Simulation summary

Task: estimate the DD-r2SCANH result for InS (R3m).
Answer: computed smallest direct gap 2.062 eV
In experiments on InS (Pnnm), the smallest direct gap is 2.45 eV (single crystal, 290 K, electroreflectance).